Calculated properties

Within GGA-PBEsol, HfSSi (space group P4/nmm, tetragonal) is found to have a volume of 16 A^3/atom. In the lab, HfSSi (P4/nmm) shows a volume of 16.52 Å³/atom (diffraction).
A film, in (110) orientation, of BeP2Sn (about 10 Å thick (on the ordered crystal's own axes), with As for the outermost P) was studied in HSE06@PBE, where its calculated E_g (direct) equals 1.038 eV.
Within GGA-PBE, a (001) slab of diamond-cubic Ge (space group Fd-3m, cubic) (8.6 Å film, hydrogen-capped) is found to have a distance between the slab's top and bottom atomic planes, not counting H of 7.075 Å and a minimum interatomic distance excluding H atoms of 2.469 Å.
Within GGA-PBEsol, a film, in (11-20) orientation, of InN (about 7 Å thick) is found to have a calculated electronic band gap of 0.5 eV.
A 2D sheet of 3R-MoSe2 (4 layers) was studied in DFT-LDA (remark: doubtful), where its CBM depth below vacuum equals 4.1 eV.
Within GGA-PBE, a neutral Fe antisite on the Ti site (Fe_Ti) in B2FeTi (space group Pmn21, orthorhombic) (32-atom cell, from the pure elements) (remark: not the ground state) is found to have a ΔE_f of 1.4 eV.
Within RPBE, a (100) slab of NiPdSi2 (space group Pmn21, orthorhombic) (10.2 Å film) is found to have a calculated electronic band gap of 0.0 eV.
Within PET-OMat-S (machine-learned potential), CNNbTi (space group I-4m2, tetragonal) is found to have a ΔH_f of -1.1 eV atom⁻¹.
A neutral S vacancy (V_S) in STeW (space group P-6m2, hexagonal) (24-atom cell) was studied in DFT-LDA (remark: doubtful), where its net spin magnetic moment per cell equals 0.127 μB and its largest single-site spin moment (m_max) equals 0.030 μB.
The (110) surface of 3C-SiC (space group F-43m) (6.2 Å film, hydrogen-capped) was studied in PBE+D3(BJ), where its calculated E_g (direct) equals 2.695 eV. In the lab, bulk SiC (3C, F-43m) shows a smallest direct gap of 6.0 eV (298 K).
The (110) surface of CdO (space group F-43m) (5.5 Å film) was studied in GGA-PBE, where its ionization potential equals 5.5 eV.
Within GGA-PBE, AsPTa2 (space group Imm2, orthorhombic) is found to have a volume of 17 A^3/atom.
Within GGA-PBE, an O dopant on a N site (O_N) in B1 NY (1 in 16) is found to have a length of lattice vector a of 4.897 Å, an average nearest-neighbor distance at the 6-coordinate dopant site of 2.485 Å and a ΔV_atom/V_atom of -0.474 %.
Within GGA-PBE, a (110) slab of β-GaN (8.0 Å film) is found to have a CBM depth below vacuum of 4.3 eV. When GaN (P63mc) is measured, the electron affinity is 4.1 eV.
Within PET-OMAD-S (machine-learned potential), MoN2Nb (space group P-6m2, hexagonal) is found to have a ΔH_f of -0.8 eV atom⁻¹.
Within r²SCAN, a neutral Nb vacancy in TiTaNbC3 (space group Cm) (under +0.75% of biaxial strain in the (10-10) plane, 24-atom cell, from the pure elements) is found to have a ΔE_f of 5.4 eV.